DFT results

r2SCAN, of the electrons alone, at long wavelengths predicts that FeSi-type OsSi in P213 has a refractive index of 4.580 and a birefringence of 0.000.

r2SCAN meta-GGA predicts that AgScS2 in P-421m, #113 has an electronic permittivity by r2SCAN of 9.20.

In the lab, Ba (Im-3m) shows a volume of 63.44 Å³/atom (300 K, diffraction). r2SCAN meta-GGA predicts that Ba in Im-3m has a volume of 65.0 Å³/atom.

r2SCAN+rVV10 gives Cd7Se6Cl2 in Pm, #6 a density of 5.10 g/cm³, an energy above competing phases of 58 meV/atom and a cohesive energy of 2.68 eV/atom.

r2SCAN meta-GGA gives PbLaO2Cl in P21/m, #11 a density of 6.00 g/cm³, an energy above competing phases of 27 meV/atom and a cohesive energy of 5.33 eV/atom.

r2SCAN meta-GGA gives SnSb2 in P-3m1 an energy of formation of 0.06 eV/atom.

r2SCAN+rVV10 gives NbSe2Cl2 in P-1, #2 a static permittivity of 7.0.

r2SCAN meta-GGA gives BaPbCl4 in Pmc21, #26 a density of 4.76 g/cm³, an energy above competing phases of 11 meV/atom and a cohesive energy of 3.84 eV/atom.

rev-vdW-DF2 predicts that LiPbO(OH) in P4/nmm, #129 has a calculated band gap of 2.03 eV.

r2SCAN meta-GGA predicts that AuRhO2 in P63/mmc, #194 has a volume of 12.7 Å³/atom.

Experimentally, V2O5 (Pmmn) has a formation enthalpy of -1550 kJ/mol (298 K, Kubaschewski thermochemical tables). r2SCAN meta-GGA predicts that V2O5 in Pna21, #33 has an energy of formation of -2.44 eV/atom.

Boltzmann equation in PET-MAD (on a structure that the potential relaxed and DFT didn't) predicts that BeScF5 in I-4, #82 (temperature: 300) has a free path beyond which half of the heat is carried at 300 K by the Boltzmann equation in a learned potential of 12.4 nm.

r2SCAN meta-GGA predicts that LiC2H in P21/m, #11 has an electronic permittivity of 2.56.

vdW-DF-cx gives La2O2Se in P-3m1, #164 a net moment of 0.00 μB/atom.

r2SCAN meta-GGA gives Ba2HfTiO6 in Amm2, #38 a net moment of 0.00 μB/atom.

DFT (PBEsol) predicts that NaZn2ScS4 in P-3m1, #164 (temperature: 300) has a lattice thermal conductivity in its best direction at 300 K by the Boltzmann equation in PBEsol of 6.84 W/(m K), a lattice thermal conductivity in its worst direction at 300 K by the Boltzmann equation in PBEsol of 1.86 W/(m K), a ratio of the best direction's lattice thermal conductivity to the worst's at 300 K by the Boltzmann equation in PBEsol of 3.68, a mean lattice thermal conductivity with one isotope of each element at 300 K by the Boltzmann equation in PBEsol of 5.32 W/(m K), a mean width of the phonons, as a share of their frequency, at 300 K by the Boltzmann equation in PBEsol of 1.6 % and a share of the lattice thermal conductivity that is tunnelling between modes at 300 K by the Boltzmann equation in PBEsol of 4 %.

Measurements on C (Fd-3m) find a band gap of 5.5 eV (diamond, bulk). r2SCAN meta-GGA gives cubic diamond (C) a calculated band gap of 4.36 eV.

DFT (PBEsol) gives CsCl-type LiPd in Pm-3m a phonon-limited resistivity at 300 K along the best direction of 3.40 μΩ cm, a ratio of the highest to the lowest resistivity by direction of 1.00, a phonon-limited resistivity at 77 K by Ziman's formula of 0.60 μΩ cm, a rise of the phonon-limited resistivity with temperature at 300 K of 0.37 % per K, a Drude lifetime of the electrons at 300 K of 28.1 fs and a plasma energy in PBEsol of 7.15 eV.

r2SCAN meta-GGA gives GaRhO3 in R3c a volume of 10.2 Å³/atom.

DFT (PBEsol) gives Ca4Cu3H12 in Im-3m a net moment of 0.00 μB/atom.

As measured, MgSiO3 (Pbcn) has a density of 3.101 g/cm³ (protoenstatite, 298 K, X-ray diffraction). r2SCAN meta-GGA gives protoenstatite (MgSiO3) a density of 3.10 g/cm³, an energy above competing phases of 6 meV/atom and a cohesive energy of 6.04 eV/atom.

r2SCAN meta-GGA predicts that PdAg15H2 in I4/mmm, #139 has a volume of 15.6 Å³/atom.

Measurements on KTaN2 (Pbca) find a band gap of 2.5 eV (powder, diffuse reflectance). HSE06 hybrid DFT gives KTaN2 in R-3m a calculated least direct gap of 2.91 eV.

r2SCAN meta-GGA predicts that BaB4O7 in Ama2, #40 has a volume of 13.0 Å³/atom.